Simulation summary

Formula; Space group; Case; lab value; Functional; Calculated direct band gap [eV]
cubic CoSb3; Im-3; -; band gap 0.04 eV (from Shubnikov-de Haas data, p-type); TPSS; 0.230
zinc-blende TiC; -; -; -; PBE; 0.458
cubic AlLaO3; -; [110] axis strained uniaxially by +1%; unstrained AlLaO3 (R-3c): band gap 5.6 eV (single crystal, optical measurement); PBE0@PBE; 5.912
B1 LiCl; -; -; band gap 9.4 eV (rock salt, mostly low-temperature values); PBE0; 8.716
In2S3; R-3m; -1.5% biaxial strain in the (0001) plane; unstrained In2S3 (β, I41/amd): smallest direct gap 2.03 eV (300 K, optical); PBE+D3(BJ); 0.940
monoclinic ordered Cd0.25Zn0.75O; Cm; fixed MgZn3O4 cell; Cd0.25Zn0.75O (alloy, P63mc): band gap 2.46 eV (film, near-band-edge luminescence); PBEsol; 0.345
rhombohedral ordered In0.2Al0.8N; R-3m; -0.75% (0001) biaxial strain; In0.2Al0.8N (alloy, P63mc): band gap 4.44 eV (film, in the basal plane, 300 K, spectroscopic ellipsometry); mBJ; 4.191
rhombohedral MnZrO3; R-3; [1-100] axis strained uniaxially by +1.6%; -; PBE; 2.108
trigonal Hf2ZrO6; P-3m1; -; -; PW91; 3.642
Cu2InAlO4; P-3m1; -; -; GW (G0W0 from PBEsol); 2.619
CaCdCl4; -; two-dimensional crystal, uniaxially strained in-plane by +3%, normal to a shortest lattice vector, remaining dimensions unchanged; -; RPBE; 3.973
hexagonal MoSeTe; P6_3mc; +1% (0001) biaxial strain; -; B3PW91; 2.153
3C-SiC; -; +3% (001) biaxial strain; unstrained SiC (3C, F-43m): smallest direct gap 6.0 eV (298 K); B3LYP; 6.287
trigonal HfZrSiO6; P3m1; fixed HfZrTiO6 cell; -; HSE06; 3.906
monoclinic In5AlSb6; Cm; fixed Ga5AlSb6 cell; -; PBE; 0.701
orthorhombic PbSnSTe; Pmm2; +1.5% (001) biaxial strain; -; r²SCAN; 0.190